MS-PBEl predicts that orthorhombic ordered NbAs0.25P0.75 in Pmm2, No. 25 (-3% equibiaxial strain in (001)) has a mean atomic volume of 16 Å³/atom.

LAK gives orthorhombic ordered W0.5Mo0.5Ru in Pmmm, No. 47 a mean atomic volume of 15 Å³/atom.

DFT (r2SCAN) predicts that cubic Te2Ti in Fd-3m, No. 227 has a mean atomic volume of 28 Å³/atom. In the lab, Te2Ti (P-3m1) shows a volume of 26.76 Å³/atom (diffraction).

PET-OMat-S (machine-learned potential) gives Sr2Au3Sn in R-3m a mean atomic volume of 25 Å³/atom.

hybrid DFT (HSE06) predicts that Ra2SrCaBr8 in C2/m has a mean atomic volume of 37 Å³/atom.

DFT-PBEsol predicts that Au2AsPS8 in C2 has a mean atomic volume of 23 Å³/atom.

PET-OMat-S (machine-learned potential) gives LiTlCd2F4Cl2 in I4mm (at 1 GPa) a mean atomic volume of 21 Å³/atom.

DFT-PBEsol predicts that trigonal C5CrSi3Ti in P3m1, No. 156 has a mean atomic volume of 11 Å³/atom.

r²SCAN0 predicts that orthorhombic AsNb2P2Ta in Imm2, No. 44 has a mean atomic volume of 16 Å³/atom.

r²SCAN+SOC gives hexagonal Ga2PTi3Zr3 in P-62m, No. 189 a mean atomic volume of 18 Å³/atom.

MS-PBEl gives rhombohedral MgSe3Ti in R-3, No. 148 a mean atomic volume of 23 Å³/atom.

DFT (LDA) predicts that trigonal ordered PbSi0.5Ge1.5 in P3m1, No. 156 has a mean atomic volume of 26 Å³/atom.

hybrid DFT (HSE06) gives NiPtAu8 in P4/m a mean atomic volume of 17 Å³/atom.

DFT (r2SCAN) gives triclinic CuMo4 in P-1, No. 2 a mean atomic volume of 15 Å³/atom.

OFR2 gives YAuSi in P-6m2 a mean atomic volume of 20 Å³/atom. Experiment gives YAuSi (P63mc) a volume of 20.03 Å³/atom (diffraction).

r²SCAN+SOC gives CuNb2Sb3 in P-4m2 (+0.75% uniaxial strain along [001]) a mean atomic volume of 20 Å³/atom.